tetragonal Gd10CoSnSb4 (I422)
functional: PBE+U
maximum atom-resolved spin moment: 7.240 μB

rhombohedral Mn6Te5S (R3), uniaxial strain ε = -0.8% along [11-20]
functional: DFT-r2SCAN
maximum atom-resolved spin moment: 4.388 μB
E_strain: 0.335 meV atom⁻¹
axial stress under uniaxial loading (tensile positive): -0.570 GPa

hcp Co (P6_3/mmc), ++−− spin pattern
functional: DFT-PBEsol
maximum atom-resolved spin moment: 1.356 μB
energy relative to the state initialized with parallel spins: 114.4 meV per Co atom
lab value: Co (P63/mmc): ordered moment = 1.71 μB (powder, for Co)

tetragonal C4H12Br2CuN20 (P4nc), at the lattice parameters of C4H12Cl2CuN20
functional: HSE06+D3(BJ)
maximum atom-resolved spin moment: 0.759 μB

trigonal Cs2NaFeI6 (P-3m1)
functional: LAK
maximum atom-resolved spin moment: 3.839 μB

Mn3N2 (I4/mmm)
functional: DFT-HSE06
remark: not the ground state
maximum atom-resolved spin moment: 3.395 μB
lab value: ordered moment = 3.4 μB (for Mn, 11 K, neutron powder diffraction)

orthorhombic MgVO3 (Cmcm)
functional: CAM-B3LYP
maximum atom-resolved spin moment: 1.004 μB

rhombohedral FeBi2PbO6 (R3)
functional: DFT-PBEsol
maximum atom-resolved spin moment: 1.650 μB

orthorhombic CsAuMnTe2 (Cmme), magnetic configuration: parallel
functional: DFT-PBEsol
maximum atom-resolved spin moment: 4.190 μB

rhombohedral LaFeO3 (R-3c), 90° spiral magnetic order
functional: DFT (LDA)
remark: doubtful
maximum atom-resolved spin moment: 2.361 μB
lab value: LaFeO3 (orthorhombic perovskite, Pnma): ordered moment = 4.6 μB (for Fe)

rhombohedral SrOsF6 (R-3)
functional: DFT-HSE06
maximum atom-resolved spin moment: 1.241 μB

AgMnPO5 (P-1)
functional: DFT-PBEsol
maximum atom-resolved spin moment: 2.407 μB

Fe (Fm-3m)
functional: AM05
remark: doubtful
maximum atom-resolved spin moment: 0.329 μB
lab value: Fe (γ (fcc), Fm-3m): ordered moment = 0.7 μB (for Fe, approximate, metastable γ-Fe at low temperature)

MnGe4Se5 (I4)
functional: N12
remark: not the ground state
maximum atom-resolved spin moment: 4.091 μB

rhombohedral MnBr3 (R-3), alternating spin-up and spin-down (10-10) planes
functional: rev-vdW-DF2
maximum atom-resolved spin moment: 3.610 μB
E − E_FM (FM-initialized reference): -76.14 meV per Mn atom

rhombohedral MnHfF6 (R-3)
functional: TM
maximum atom-resolved spin moment: 4.597 μB

monoclinic CoAg3Cu2 (C2/m), magnetic configuration: parallel
functional: DFT (LDA)
maximum atom-resolved spin moment: 1.553 μB

GdNbO4 (C2/c), +2% biaxial strain in the (001) plane
functional: DFT-HSE06
maximum atom-resolved spin moment: 6.946 μB

alpha-Fe2O3 (R-3c), sheared by +1.12% between the [11-20] and [0001] axes
functional: DFT-r2SCAN
maximum atom-resolved spin moment: 4.183 μB
E_strain: 0.366 meV atom⁻¹
shear stress: 0.918 GPa
lab value: unstrained Fe2O3 (α, corundum, R-3c): ordered moment = 5 μB (for Fe, approximate, neutron diffraction)

rhombohedral Mn2InTaO6 (R3)
functional: DFT-r2SCAN
remark: doubtful: differences from other cells or methods may come from unequal k-meshes, smearings or other settings
maximum atom-resolved spin moment: 4.310 μB

monoclinic YCoF5 (C2/c)
functional: DFT-r2SCAN
maximum atom-resolved spin moment: 2.772 μB

rhombohedral Ba2LaRuO6 (R-3)
functional: DFT-HSE06
maximum atom-resolved spin moment: 2.195 μB
lab value: Ba2LaRuO6 (P-1): ordered moment = 1.96 μB (powder, for Ru, neutron diffraction)

monoclinic ScMnCl5 (C2/c), udud magnetic order
functional: DFT-PBEsol
maximum atom-resolved spin moment: 4.078 μB
energy relative to the ferromagnetically initialized state: -5.099 meV per Mn atom

monoclinic CrIBr2 (C2), alternating spin-up and spin-down (001) planes
functional: r2SCAN+rVV10
maximum atom-resolved spin moment: 3.008 μB
energy relative to the FM-initialized state: 0.65 meV per Cr atom

cubic CoNi3Se4 (P-43m), -1% isotropic strain within the (110) plane
functional: DFT-HSE06
remark: doubtful
maximum atom-resolved spin moment: 2.178 μB

hexagonal MnCN2 (P6_3/mmc)
functional: DFT (LDA)
remark: not the ground state
maximum atom-resolved spin moment: 4.086 μB

monoclinic BaCuSnF6 (C2)
functional: MGGAC
maximum atom-resolved spin moment: 0.797 μB

orthorhombic CaMgV4O10 (Amm2)
functional: DFT-HSE06
maximum atom-resolved spin moment: 0.781 μB

orthorhombic MoSnSe4 (Imm2), at the lattice parameters of ZrSnSe4
functional: DFT-HSE06
maximum atom-resolved spin moment: 1.937 μB

rhombohedral CoSnBr6 (R-3)
functional: PBEsol+SOC
maximum atom-resolved spin moment: 2.347 μB
maximum magnitude of the site-projected orbital moment: 0.167 μB

trigonal Zr2TiVS8 (P-3m1)
functional: SCAN
maximum atom-resolved spin moment: 1.241 μB

trigonal Mo2Ta2S5Te3 (P3m1)
functional: DFT-PBEsol
maximum atom-resolved spin moment: 0.000 μB